* O$_{10}$Ta$_3$V (space group Amm2): r²SCAN lattice constant a 6.999 Å, lattice constant b 7.027 Å, lattice constant c 9.249 Å, density 5.503 g/cm³, mean distance to the nearest neighbour 1.813 Å, shortest distance from Ta to its first shell of neighbours 1.846 Å
* ordered Ge$_{0.2}$Si$_{0.8}$ (space group R3m), -1% axial strain in the [0001] direction: PBE lattice constant a 3.909 Å, lattice constant c 47.28 Å, density 2.945 g/cm³, mean distance to the nearest neighbour 2.367 Å, shortest distance from Ge to its first shell of neighbours 2.399 Å, longest distance from Ge to its first shell of neighbours 2.410 Å
* ordered NiSi$_{0.75}$Ge$_{0.25}$ (space group Pm), +3% axial strain in the [100] direction: PBE lattice constant a 5.412 Å, lattice constant b 3.276 Å, lattice constant c 5.725 Å, density 6.409 g/cm³, mean distance to the nearest neighbour 2.315 Å, shortest distance from Si to its first shell of neighbours 2.293 Å
* MoSi$_6$W$_2$ (space group C222): PBE lattice constant a 4.613 Å, lattice constant b 7.998 Å, lattice constant c 6.632 Å, density 8.580 g/cm³, mean distance to the nearest neighbour 2.572 Å, shortest distance from Mo to its first shell of neighbours 2.581 Å
* LiFeZr2F11 (space group C2/m): PBE+U lattice constant a 8.952 Å, lattice constant b 6.743 Å, lattice constant c 7.924 Å, β of the conventional cell 116.9 °
* Li2MnF6 (space group P-31c), +1.5% uniaxial strain along [0001]: PBE lattice constant a 4.987 Å, lattice constant c 9.151 Å, density 3.080 g/cm³, mean distance to the nearest neighbour 1.891 Å, shortest distance from Mn to its first shell of neighbours 1.836 Å, longest distance from Mn to its first shell of neighbours 1.836 Å
* Cd$_3$S$_5$SeZn$_3$ (space group P3m1): PBEsol lattice constant a 3.977 Å, lattice constant c 19.68 Å, density 4.758 g/cm³, mean distance to the nearest neighbour 2.381 Å, shortest distance from Zn to its first shell of neighbours 2.305 Å, longest distance from Zn to its first shell of neighbours 2.441 Å
* InSn$_3$ (space group Fm$\bar{3}$m), +1.6% axial strain in the [111] direction: r²SCAN lattice constant a 7.572 Å, density 7.210 g/cm³, mean distance to the nearest neighbour 3.256 Å, shortest distance from Sn to its first shell of neighbours 3.252 Å, longest distance from Sn to its first shell of neighbours 3.357 Å, mean transverse strain -1.040 %
* WSSe (space group P3m1): PBE+D3(BJ) lattice constant a 3.215 Å, lattice constant c 24.94 Å, density 8.775 g/cm³, mean distance to the nearest neighbour 2.462 Å
* Ta3W2C5 (space group Immm): PBE lattice constant a 3.127 Å, lattice constant b 4.434 Å, lattice constant c 15.73 Å, density 14.78 g/cm³, mean distance to the nearest neighbour 2.208 Å, shortest distance from W to its first shell of neighbours 2.200 Å
* CoTi (space group Pm$\bar{3}$m): PBEsol (remark: doubtful) lattice constant a 2.930 Å, density 7.050 g/cm³, mean distance to the nearest neighbour 2.537 Å [measured: a = 2.986 Å (powder, X-ray diffraction)]
* Al$_2$CuTi$_3$ (space group P2/m), under biaxial strain of -1% in the (001) plane: PBE lattice constant a 4.779 Å, lattice constant b 2.832 Å, lattice constant c 6.831 Å, density 4.690 g/cm³, mean distance to the nearest neighbour 2.728 Å, shortest distance from Ti to its first shell of neighbours 2.744 Å